First-principles data

tetragonal In₃GaAs₃Bi (space group P4/mmm) | BEEF-vdW | optical reflectance for 589 nm light 74.53 % | refractive index n (λ = 589 nm) 2.681 | refractive index n (λ = 193 nm) 0.944 | imaginary part of the refractive index at 193 nm 1.899
trigonal ordered CaAuAs₀.₅Sb₀.₅ (space group P3m1) | N12-SX | calculated band gap Eg 0.00 eV
trigonal RbLiMoO₄ (rubidium lithium molybdate) (space group P31c), (0001) in-plane biaxial strain of +0.5% | MACE-MPA-0+D3(BJ) (machine-learned potential) | strain energy 0.166 meV per atom | average in-plane stress (tensile positive) 0.290 GPa
tetragonal V₄ZrC₄ (space group I4/m) | PET-MAD-S 1.6 (machine-learned potential) | Voigt–Reuss–Hill shear modulus 118.2 GPa | aggregate Young's modulus Y (VRH) 297.0 GPa | elastic constant C11 384.1 GPa | elastic constant C12 86.12 GPa | elastic constant C13 116.4 GPa | elastic constant C33 427.7 GPa
trigonal ordered Hf₀.₆Ti₀.₄Se₁.₈Te₀.₂ (space group P3m1), P = 1.5 GPa | MS0 | density of states N(E) averaged over approximately EF ± 0.4 eV 0.206 states/eV per atom
CuAgAl2Te4 (space group Ama2) | vdW-DF3-opt1 | calculated band gap Eg 0.00 eV
orthorhombic SrSn₃Ti₄O₁₂ (space group Amm2), [010] axis strained by -1.5%, remaining dimensions unchanged | M06-SX | calculated band gap Eg 2.77 eV
monoclinic Ca₂NbN₃ (space group C2/c), in the Sr₂NbN₃ lattice | r²SCAN | average nearest-neighbor distance ⟨dNN⟩ 2.105 Å | Ca-site bond distance averaged over the first neighbor shell 2.628 Å
monoclinic WO3 (space group P21/c), +1% biaxial strain in the (010) plane | HSE | calculated band gap Eg 2.56 eV [experiment: unstrained WO3 (P21/c): band gap = 2.75 eV]
Nb3SeS (space group Cmcm) | PBEsol+DMFT | maximum PM-phase persistent d-shell moment 0.084 μ_B | largest instantaneous d-shell magnetic moment 1.709 μ_B | m*/m_band 1.094
fluorite-type PtSn2 (space group Fm-3m), +4.5% shear strain between [110] and [001] | r²SCAN | density of states N(E) averaged over approximately EF ± 0.2 eV 0.323 states/eV per atom | mean Fermi speed 8.986 10⁵ m/s | strain energy 3.756 meV per atom | tangential stress 1.216 GPa
monoclinic CaPtP₆ (space group C2/m), in the SrPtP₆ lattice | r²SCAN | calculated smallest direct gap 0.829 eV
monoclinic Ba₄RhP (space group C2/m) | GGA-PBEsol | density of states N(E) averaged over approximately EF ± 0.2 eV 0.757 states/eV per atom
MoIr2Co (space group Cmcm), +1.5% biaxial strain in the (001) plane | DFT-LDA | density of states N(E) averaged over approximately EF ± 0.2 eV 0.901 states/eV per atom
Sr3Al2Ge2 (space group Immm), -1.5% biaxial strain in the (100) plane | PET-OMAD-S (machine-learned potential) | average volume per atom 26.9 Å³ per atom
monoclinic Fr₃YLu₂S₆ (space group C2/m), P = 4 GPa | r²SCAN | direction-averaged hole mass mh (harmonic mean) 0.544 m0
hexagonal TiFeIr₆ (space group P6̄m2) | GGA-PBEsol (remark: not the ground state) | speed of sound (shear waves, polycrystal) 2.952 km s⁻¹ | θD from the mean sound velocity 408.8 K
γ-copper(I) chloride | GFN1-xTB (tight binding) | bulk modulus K 60 GPa [experiment: bulk modulus = 38.1 GPa (powder, high-pressure neutron diffraction)]
rhombohedral Sr₂AgO₂I (space group R3̄m) | r²SCAN | average volume per atom 25.0 Å³ per atom
SrPdIn (space group P-62m) | MS0 | enthalpy of formation -0.66 eV atom⁻¹
trigonal CdZn₅Se₄Te₂ (space group P31m) | GGA-PBEsol | direction-averaged hole mass mh (harmonic mean) 0.222 m0
Ni5CuAl4 (space group P4/mmm) | LAK (remark: doubtful: it includes the strain energy of another functional's geometry) | enthalpy of formation -0.48 eV atom⁻¹
rhombohedral Al₇As₅Sb₂ (space group R3m) | GGA-PBEsol | direction-averaged hole mass mh (harmonic mean) 0.277 m0
rhombohedral Zr₂VFe₃ (space group R3̄m), collinear up-up-down state | GGA-PBEsol | cell length a 5.072 Å | c lattice constant 11.20 Å | theoretical density 8.005 g/cm³ | average nearest-neighbor distance ⟨dNN⟩ 2.493 Å
trigonal CoNiCu (space group P3m1) | PBEsol+SOC | density of states N(E) averaged over approximately EF ± 0.2 eV 1.074 states/eV per atom | maximum atom-resolved spin moment 1.567 μ_B | magnitude of the largest atomic orbital magnetic moment 0.067 μ_B
Ga3Al2As2Sb3 (space group I-4m2) | GGA-PBEsol (remark: doubtful: the gap is so narrow that the bands may be inverted) | effective mass of electrons 0.03 m0
orthorhombic Ti₂Au₃ (space group Cmcm) | r²SCAN | average volume per atom 16.9 Å³ per atom
tetragonal CrPd₈ (space group I4/mmm), opposite spins on successive (001) layers | HSE | density of states N(E) averaged over approximately EF ± 0.4 eV 0.714 states/eV per atom | maximum atom-resolved spin moment 3.490 μ_B
rhombohedral CdSn₂As₂ (space group R3̄m) | r²SCAN | calculated band gap Eg 0.00 eV
V3W5 (space group Im-3m), -1.2% uniaxial strain along [111] | r²SCAN | cell length a 6.190 Å | theoretical density 15.01 g/cm³ | average nearest-neighbor distance ⟨dNN⟩ 2.652 Å | shortest V–neighbor distance in the first coordination shell 2.652 Å | distance from V to its farthest first-shell neighbor 2.690 Å | average Poisson strain 0.398 %
Sb4SiSe8 (space group F-43m) | GGA-PBEsol | effective mass of electrons 0.20 m0
tetragonal CsRb₂TcO₄ (space group I4̄2m) | GGA-PBEsol (remark: doubtful: the cells may be in different spin or electronic states, so their differences needn't come from the stated change) | calculated smallest direct gap 1.049 eV